crystal  space group  functional  result  measured
Pb2MgTeO6  Fm-3m  HSE06+D3  calculated minimum direct band gap 4.22 eV; calculated E_g^SOC 3.82 eV; ρ 8.94 g/cm³; ΔE vs. competing phases -10 meV/atom  -
Ca3LaP3  P213  HSE  calculated minimum direct band gap 1.89 eV; calculated E_g^SOC 1.86 eV  -
CsBiTe2  R-3m  HSE  calculated minimum direct band gap 1.85 eV; calculated E_g^SOC 0.79 eV  -
La2MgMoO6  P-1  r2SCAN+U  calculated minimum direct band gap 1.58 eV  -
ordered GaSe0.75S0.25  P63mc  HSE06+D3  calculated minimum direct band gap 1.91 eV; calculated E_g^SOC 1.75 eV; ρ 4.96 g/cm³; ΔE vs. competing phases 9 meV/atom  -
BaSr2O3  P-3m1  HSE  calculated minimum direct band gap 4.17 eV; ρ 5.42 g/cm³; ΔE vs. competing phases 20 meV/atom  -
Mg2GaPN4  Pmn21  r2SCANh  calculated minimum direct band gap 3.97 eV; ρ 3.91 g/cm³; ΔE vs. competing phases 35 meV/atom  -
luzonite Ga0.75Al0.25As  P-43m  HSE  calculated minimum direct band gap 1.61 eV; calculated E_g^SOC 1.50 eV; ρ 4.85 g/cm³; ΔE vs. competing phases 3 meV/atom  Ga0.75Al0.25As (alloy, F-43m): band gap = 1.81 eV (film, 300 K, direct, reflectivity)
Al2SeO6  Pnnm  HSE  calculated minimum direct band gap 5.08 eV; calculated E_g^SOC 5.09 eV; ρ 4.51 g/cm³; ΔE vs. competing phases 53 meV/atom  -
CdGa4P4S  Cm  HSE06+D3  calculated minimum direct band gap 2.68 eV; calculated E_g^SOC 2.47 eV; ρ 4.43 g/cm³; ΔE vs. competing phases 34 meV/atom  -
CuPt-ordered Ga0.5Al0.5As  -  HSE  calculated minimum direct band gap 1.72 eV; calculated E_g^SOC 1.61 eV  -
CuMgInTe3  Cm  HSE  calculated minimum direct band gap 1.42 eV  -
kotoite (magnesium orthoborate)  -  HSE  calculated minimum direct band gap 7.69 eV  -
BiSb3S6  P21/m  HSE  calculated minimum direct band gap 1.51 eV; calculated E_g^SOC 1.24 eV  -
CaGe4O9  C2  HSE  calculated minimum direct band gap 5.17 eV  -
zinc-blende gallium phosphide  -  HSE  calculated minimum direct band gap 2.72 eV; calculated E_g^SOC 2.24 eV; ρ 4.09 g/cm³; ΔE vs. competing phases -453 meV/atom  smallest direct gap = 2.78 eV (E0 end point of the alloy series), band gap = 2.25 eV (p-type), density = 4.1297 g/cm³ (single crystal, 300 K)